Calculated properties

Compound  Space group  Case  lab value  Theory  Remark  Result
Nb3Sb  Pm-3n  -  Debye temperature 345 K (by calorimetry)  r²SCAN  -  Poisson's ratio (Hill average) 0.293; longitudinal speed of sound in a polycrystal 5.729 km/s; transverse speed of sound in a polycrystal 3.102 km/s; elastic Debye temperature 390.3 K
(001) γ-TiCu surface  -  17.5 Å thick layer  -  GGA-PBE  doubtful: it includes the strain energy of another functional's geometry  surface energy 2.50 J/m2
Ga1 Li1 Mg2  Fm-3m  Ag_Li, 1-in-8 replacement  -  LDA  doubtful: the k-mesh, or the interpolation on it, may be too coarse  density of states within about 0.4 eV of the Fermi level 0.237 states/eV per atom
Hg2SeTe  P3m1  (11-20) surface, 4.5 Å film  -  HSE  -  ionization energy 5.71 eV